In2SeS, sheet, +2% uniaxial strain in its plane, at right angles to a shortest lattice vector by MACE-MPA-0 (machine-learned potential) -> lowest optical-branch frequency at the BZ center (negative for an imaginary mode) 41.85 cm^-1
CdHgAsBr (space group P3m1), on the lattice of CdHgAsCl by DFT-LDA -> DOS near E_F (about ±0.2 eV) 0.123 states/eV per atom
Ga2SiO5 (space group Pnma) by MACE-MPA-0 (machine-learned potential) -> E_f -2.35 eV/atom
Pb6SSe3Te2 (space group Pm), +1.5% [001] uniaxial strain by GGA-PBEsol -> volume 29.7 Å³/atom
SrMn2As2 (space group P-3m1), ferromagnetic (11-20) planes stacked antiferromagnetically by DFT-LDA (remark: doubtful: it includes the strain energy of another functional's geometry) -> total energy relative to the ferromagnetically initialized calculation 70.79 meV per Mn atom
NbCl5 (space group P21/c) by HSE06 hybrid DFT -> calculated energy gap 3.28 eV [experimental value: NbCl5 (C2/m): band gap 2.7 eV]
Hf3CN2 (space group P21/m), +2% biaxial (001) strain at constant perpendicular cell length by GGA-PBEsol -> DOS near E_F (about ±0.4 eV) 0.260 states/eV per atom, strain energy 18.18 meV atom⁻¹, mean in-plane normal stress in the tension-positive convention 12.18 GPa
body-centered cubic Ti by GGA-PBE -> volume 17.3 Å³/atom [experimental value: volume 17.68 Å³/atom (298 K, diffraction)]
Ge3Sb2S3Te3 (space group Cm), (100)-plane biaxial strain: +1.5% by r2SCAN meta-GGA -> maximum first-shell Te–neighbour separation r_max 3.396 Å, strain perpendicular to the (100) plane -0.950 %
B2NP (space group Cmm2), at 3 GPa by GFN1-xTB (tight binding) -> volume 11.6 Å³/atom
TaMo3C4 (space group Pm-3m), lattice fixed to that of TaTi3C4 by GGA-PBE -> VRH Poisson's ratio 0.284, longitudinal sound velocity v_l (polycrystalline) 7.602 km/s, speed of sound (shear waves, polycrystal) 4.175 km/s, Debye temperature derived from elastic moduli 633.3 K
CoInF5 (space group Cmcm) by PBE+U -> a-axis lattice constant 3.976 Å, lattice constant b 10.49 Å, length of lattice vector c 10.24 Å
ordered Si0.5Ge0.5 (space group I-4m2) by GGA-PBE -> E_f 0.35 eV/atom
HfVSi4 (space group Amm2) by GGA-PBEsol -> volume 14.5 Å³/atom
monoclinic HfO2 (space group P21/c) by HSE06@PBE -> calculated minimum direct energy gap 5.838 eV [experimental value: smallest direct gap 5.61 eV (monoclinic, powder, 300 K, diffuse reflectance)]
HfW3O8 (space group P2/m) by LAK -> DOS near E_F (about ±0.4 eV) 0.342 states/eV per atom